Computed values

PBEsol predicts that a Zn-on-Cd substitution (ZnCd) in Sn$_{2}$CdAg$_{5}$ [Pmm2] (1 of 4 replaced) has a DOS within ~0.4 eV of E$_{F}$ of 0.273 states/eV per atom.
PBE+rVV10L predicts that the (100) surface of alpha-PbO2-type SnO2 [Pbcn] (9.6 Å film) has an ionization energy of 7.9 eV. When SnO2 (rutile, P42/mnm) is measured, the ionisation energy is 8.5 eV.
SevenNet-0+D3(BJ) (machine-learned potential) predicts that Li$_{3}$PSe$_{2}$S$_{2}$ [Fmm2] has a heat of formation of -0.9 eV/atom.
PBE gives ordered BiSbTe$_{2.5}$Se$_{0.5}$ [Cm] (remark: doubtful) a harmonic mean of the directional hole effective masses of 0.312 mₑ.
r2SCAN predicts that a neutral Nb vacancy (VNb) in C15 Cr$_{2}$Nb (24-atom simulation cell, Cr-rich chemical potentials) (remark: doubtful: it includes the strain energy of another functional's geometry) has an E$_{form}$ of 4.9 eV.
PET-OMAD-S (machine-learned potential) gives Ti$_{2}$ScN$_{3}$ [Immm] a transverse acoustic velocity v$_{T}$ in polycrystalline form of 5.786 km/s and a θ$_{D}$ from elastic constants of 888.2 K.
PBE gives the (010) surface of Nb2VSn [Ama2] (3.7 Å film) a work function φ of 4.6 eV.
PBEsol predicts that a neutral S vacancy (VS) in Rb$_{4}$GeS$_{4}$ [P$\bar{4}$3m] (36-atom supercell) has an average outward movement of the atoms coordinating the defect site of -0.092 Å and a greatest distance moved by any host atom of 0.289 Å.
PBEsol predicts that a Fe-on-Sn substitution (FeSn) in SnSeO$_{4}$ [Pnma] (1 of 4 replaced) has an energy of substitution of 1.9 eV.
PBEsol gives GeIn$_{3}$SbSe$_{7}$ [P3m1] a calculated ε(lowest unoccupied) − ε(highest occupied) of 0.112 eV.
PBE+D3(BJ) gives Sn2S3Te [Pmc21] a volume per atom of 25 A^3/atom.
HSE06@PBE gives a two-dimensional crystal of ordered Ge$_{0.5}$Si$_{0.5}$P [Cm] (N = 2 layers) a calculated min. direct gap of 1.349 eV.
HSE06 gives the SnHfO$_{4}$(010) surface [Cmmm] (slab thickness = 10.4 Å) a CBM depth below vacuum of 5.3 eV.
PBE gives NbMnO$_{4}$ [I$\bar{4}$m2] a total magnetic moment per atom of 0.7 μ_B/atom.
PBE gives a neutral S vacancy (VS) in a sheet of WSSe (36-atom supercell) a calculated maximum bandgap in the neighbourhood of the Fermi energy of 1.335 eV and a calculated ε(lowest unoccupied) − ε(highest occupied) of 1.335 eV.
HSE06@PBE gives a two-dimensional crystal of Pt$_{2}$SnS$_{3}$Se$_{3}$ [Cm] (1 layer thick) a calculated min. direct gap of 2.097 eV.